Simulation summary

When ramsdellite MnO2 is calculated with r²SCAN+U, the V/N is 10 A^3/atom. In the lab, it shows a volume of 9.85 Å³/atom (diffraction). We ran PBEsol, at the excited state's structure on Cs2LiLuCl6 (Fm-3m) and found that its depth of the Ce³⁺ 5d level below the conduction band minimum is 1.50 eV. We ran r²SCAN+U on Fe2 Ni1 O4 (P-1) and found that its net magnetization is 0.0 μB per atom. Experimentally, Fe2 Ni1 O4 (spinel, Fd-3m) has a saturation moment per atom of 0.343 μB. We ran r2SCAN on B1 Ir1 Zr1 (Pmma) and found that its B0 is 250 GPa. When Cl3 Tl1 Yb1 (Pnma) is calculated with r²SCAN+rVV10, the formation energy per atom is -2.1 eV atom⁻¹. When ordered PtGe0.5Si0.5 (Pmn21) is calculated with r2SCAN, the net magnetization is 0.0 μB per atom. We ran r2SCAN on Be2B9N9 (R3m) and found that its formation energy per atom is -1.1 eV atom⁻¹. When Ra2SiO4 (P3m1) is calculated with r2SCAN, the density is 6.66 g/cm³, the decomposition energy ΔEd (compound minus competing phases) is 320 meV per atom and the E_coh is 5.53 eV atom⁻¹. When Ag1 Bi1 S2 (P-31m) is calculated with r²SCAN+D4, the density is 7.11 g/cm³ and the decomposition energy ΔEd (compound minus competing phases) is 67 meV per atom. In experiments on Ag1 Bi1 S2 (matildite, P-3m1), the density is 6.9 g/cm³ (specific gravity of mineral). We ran HSE06+D3 on Ba3Sc2O5Br2 (I4/mmm) and found that its calculated Eg (direct) is 5.45 eV, its density is 5.61 g/cm³ and its decomposition energy ΔEd (compound minus competing phases) is -13 meV per atom. When Cl4 Nb1 S4 V1 (C2) is calculated with HSE06, the calculated Eg (direct) is 2.28 eV. When cubic Li2S is calculated with r²SCAN+rVV10, the net magnetization is 0.0 μB per atom.